In₆Al₂N₄AsP₃ (Cm, no. 8) / PET-OMat-S (machine-learned potential) / V/N 22 Å³ per atom
Cs₄Sb₂O₅ (Cm, no. 8) / optB88-vdW / V/N 27 Å³ per atom
La₄YSe₅ (I4/m, no. 87) / DFT (r2SCAN) / V/N 28 Å³ per atom
Hf2IrCo2 (P4/mbm) / DFT (PBEsol) / V/N 15 Å³ per atom
Li8Ba2BiSb3 (Pm) / PET-OMAD-S+D3(BJ) (machine-learned potential) / V/N 23 Å³ per atom
RuCu₄Au₄ (I4/mmm, no. 139) / DFT (PBEsol) / V/N 14 Å³ per atom
Mg₂AgGaS₄ (Fmm2, no. 42) / hybrid DFT (HSE06) / V/N 22 Å³ per atom
PdAu₂In (I4̄m2, no. 119) / r²SCAN+D3(BJ) / V/N 17 Å³ per atom
BaAg₂BSe₄ (I4̄2m, no. 121) / DFT (r2SCAN) / V/N 24 Å³ per atom
Sr3CaPt2Cu2Al8 (Cm) / PET-OMat-S (machine-learned potential) / V/N 21 Å³ per atom
Cr₂CoGe (F4̄3m, no. 216) / DFT (PBEsol) (remark: doubtful) / V/N 12 Å³ per atom
Ba₂SrMgSi₂ (Pmc2₁, no. 26) / DFT (r2SCAN) / V/N 32 Å³ per atom
Zr5ZnPb3 (P63/mcm) / DFT (r2SCAN) / V/N 22 Å³ per atom
Sn₄P₇N (R3, no. 146) / MACE-MPA-0 (machine-learned potential) / V/N 20 Å³ per atom
Ru2IrCo4 (R3m) / DFT (r2SCAN) (remark: doubtful) / V/N 12 Å³ per atom
PdIn3 (Cmcm) / PET-OMat-S (machine-learned potential) / V/N 23 Å³ per atom
Sr₂Zn₂HgAl (P6̄m2, no. 187) / DFT (r2SCAN) / V/N 27 Å³ per atom
Ga₃Al₂As₅ (C2/m, no. 12) / PET-MAD-S 1.6 (machine-learned potential) / V/N 19 Å³ per atom
Ir₂BiO₆ (P3̄1m, no. 162) / hybrid DFT (HSE06) (remark: not the ground state) / V/N 13 Å³ per atom
AgAl6 (I4/mmm) / DFT (r2SCAN) / V/N 16 Å³ per atom
Ag₃Cu (R3̄m, no. 166) / EAM (force field) / V/N 16 Å³ per atom
Cd₂Nb₂O₇ (C2/m, no. 12) / DFT (PBEsol) / V/N 15 Å³ per atom; vs observed: Cd2Nb2O7 (Fd-3m): volume 12.67 Å³/atom (diffraction)
Ba₂V₂O₇ (C2/m, no. 12) / r²SCAN+rVV10 / V/N 18 Å³ per atom
YRhAu₂ (I4̄m2, no. 119) / DFT (PBEsol) / V/N 18 Å³ per atom